Simulation summary

Task: estimate the r2SCAN result for BaAsP₂ (space group P1̄).
Answer: enthalpy of formation -0.80 eV atom⁻¹

Task: estimate the HSE06 result for Au₄V (space group C2/m) (+1% biaxial strain in the (100) plane).
Answer: magnetic moment 0.00 Bohr magnetons per atom
Experiment gives unstrained Au4V (Ni4Mo type, I4/m) a saturation moment per atom of 0.184 μB.

Task: estimate the PET-MAD-S 1.6 (machine-learned potential) result for Sr₂MgPBi (space group P4/mmm) (remark: without LO-TO splitting).
Answer: highest-frequency Γ mode without LO–TO splitting 490 cm⁻¹

Q: What does r2SCAN give for Ni₁₀Pd₄CoFe (space group C2/m) (-0.5% uniaxial strain along [010])?
A: The density of states N(E) averaged over approximately EF ± 0.4 eV is 0.976 states/eV per atom, the spin polarisation in the vicinity of the Fermi level is -66.69 %, the largest on-site spin moment is 3.115 μB, the energy difference ΔE with respect to the unstrained lattice is 0.176 meV per atom and the uniaxial stress (tension positive) is -0.995 GPa.

Task: estimate the r2SCAN result for CuPdCr₂ (space group P4/mmm).
Answer: average volume per atom 13.9 Å³/atom

Task: estimate the revTPSS result for PtMoTi₂ (space group P4/mmm) (remark: doubtful).
Answer: average vF 3.194 10⁵ m/s

Task: estimate the LDA result for In₄Pt₃IrSr₂ (space group P4̄m2) (at 6 GPa) (remark: doubtful).
Answer: density of states N(E) averaged over approximately EF ± 0.2 eV 0.494 states/eV per atom

Task: estimate the PBEsol result for monoclinic yttrium oxide (space group C2/m).
Answer: average volume per atom 13.5 Å³/atom
Measurements on Y2O3 (Ia-3) find a volume of 14.87 Å³/atom (diffraction).

Q: What does r²SCAN+rVV10 give for PdPtSe2O6 (space group P-1) (-2% uniaxial strain along [001])?
A: The lattice constant a is 3.942 Å, the unit cell dimension b is 5.872 Å, the cell parameter along the c axis is 6.498 Å, the density ρ is 6.148 g/cc, the mean distance to the closest neighbouring atom is 1.788 Å and the shortest Pd–neighbor distance in the first coordination shell is 2.018 Å.

Task: estimate the PBEsol result for BiZrSr₂O₆ (space group P2₁/c) (+1.5% uniaxial strain along [010]).
Answer: density of states N(E) averaged over approximately EF ± 0.4 eV 0.209 states/eV per atom, energy difference ΔE with respect to the unstrained lattice 1.558 meV per atom and uniaxial stress (tension positive) 2.484 GPa

Q: What does SCAN0 give for AlIn₃Sb₄ (space group Amm2) (remark: doubtful: it includes the strain energy of another functional's geometry)?
A: The energy relative to the I4̄2m ordering is 7.198 meV per atom.

Q: What does MACE-MPA-0 (machine-learned potential) give for arsenic monosulfide (space group C2/c) (remark: doubtful: it includes the strain energy of another functional's geometry)?
A: The enthalpy of formation is -0.12 eV atom⁻¹.
As measured, AsS (C2/c) has a formation enthalpy of -134.7 kJ/mol for As4S4 (298.15 K, fluorine bomb calorimetry).

Task: estimate the r2SCAN result for CuNi₂Sc₃ (space group P3̄m1) (-0.8% biaxial strain in the (0001) plane).
Answer: εzz (z normal to the (0001) plane) 0.714 %

Task: estimate the LDA (VWN) result for Cd₂Ag₃AsO₆ (space group C2/m) (+3.6% shear strain between [010] and [100]).
Answer: density of states N(E) averaged over approximately EF ± 0.4 eV 0.161 states/eV per atom

Q: What does WC give for CuAg₃Co₃Rh (space group P4̄m2)?
A: The magnetic moment is 0.74 Bohr magnetons per atom.

Q: What does MS-B86bl give for CdZn₂Se₃ (space group Cmc2₁) (remark: doubtful: it includes the strain energy of another functional's geometry)?
A: The enthalpy of formation is -0.61 eV atom⁻¹.